First-principles data

## MgZn3O4 (P3m1)
PET-MAD-S 1.6 (machine-learned potential) results
volume per atom: 12 Å³ per atom

## Ba3Sr2Bi3 (P-4m2)
MACE-MPA-0 (machine-learned potential) results
volume per atom: 44 Å³ per atom

## Cs2Sn4Cl5Br5 (Cm), -1.2% strain applied along the [100] axis
PET-OMAD-S (machine-learned potential) results
volume per atom: 31 Å³ per atom

## W6MoN7 (Cm), +0.5% strain applied along the [010] axis
PBE results
volume per atom: 10 Å³ per atom

## WMoN2 (Pmm2), +1% uniaxial strain along [100]
PET-OMat-S (machine-learned potential) results
volume per atom: 10 Å³ per atom

## wurtzite InN
PET-MAD-S 1.6 (machine-learned potential) results
volume per atom: 16 Å³ per atom
experiment: volume 15.39 Å³/atom (diffraction)

## CdSb (Pbca), +1.5% biaxial strain in the (001) plane
LDA results
volume per atom: 28 Å³ per atom
experiment: unstrained CdSb (Pbca): volume 28.46 Å³/atom (diffraction)

## Ca5CdO6 (Cm)
PET-OMAD-S (machine-learned potential) results
volume per atom: 16 Å³ per atom

## Pb3ZrTi2O9 (Cmmm)
PBEsol results
volume per atom: 13 Å³ per atom

## hexagonal CdS
Stillinger-Weber (force field) results
volume per atom: 25 Å³ per atom
experiment: volume 25.12 Å³/atom (diffraction)

## luzonite-type In3GaAs4 (P-43m), biaxial ε∥ = +1.5%, (001) plane
PBEsol results
volume per atom: 27 Å³ per atom

## CrCoBr4 (Cmmm), under 2 GPa pressure
PBEsol results
volume per atom: 22 Å³ per atom